Simulation summary

formula, space group, case, method, remark, result, experiment
CuK₄RbSb₂, R3̄m, -, r²SCAN+D4, -, average volume per atom 36.0 Å³ per atom, -
ZnRaPF, P4/nmm, -, PET-MAD-S 1.6 (machine-learned potential), -, formation energy -2.00 eV atom⁻¹, -
Be₄NaAs₃, R3̄m, "neutral As vacancy (4-fold site), 32-atom supercell", B1WC, doubtful, net spin magnetic moment per cell 0.500 μ_B; largest local spin magnetic moment μ_spin 0.064 μ_B, -
InYMg, P6̄2m, "Zn on the Mg site, with 16.7% zinc", r2SCAN meta-GGA, -, N(E) within ~0.4 eV of E_F 0.259 states/eV per atom, -
Ca3SiO, Pm-3m, -, PBE0, -, calculated band gap 1.08 eV, "Ca3SiO (Pnma): band gap = 0.87 eV (powder, diffuse reflectance)"
Zn₂Sr, P6₃/mmc, "(101̄0) face, thickness t = 5.0 Å", MACE-MPA-0 (machine-learned potential), -, surface formation energy 0.45 J/m2, -
NiSeO₃, Pnma, "(100) face, thickness t = 11.7 Å", BEEF-vdW, not the ground state; doubtful: it includes the strain energy of another functional's geometry, surface formation energy 0.53 J/m2, -
RhCo₅Zr₂Ti₄, I4/mmm, -, HSE12, doubtful: it includes the strain energy of another functional's geometry, mixing energy relative to Ti₂ZrCo₃ and Ti₂ZrRh₃ in the P4/mmm structure 11.25 meV per atom, -
TaCrAlC, P63mc, -, GGA-PBEsol, -, formation energy -0.35 eV atom⁻¹, -
AlAuClBr₃, P1, -, DFT-LDA, -, frequency of the lowest Γ-point optical mode (negative values denote imaginary frequencies) 25.15 cm-1, -
PtRhScY, P4mm, "(110) face, thickness t = 7.0 Å", r2SCAN meta-GGA, -, work function 3.64 eV, -
W₄NbTa, P3̄m1, -, SOGGA, doubtful: it includes the strain energy of another functional's geometry, formation energy -0.07 eV atom⁻¹, -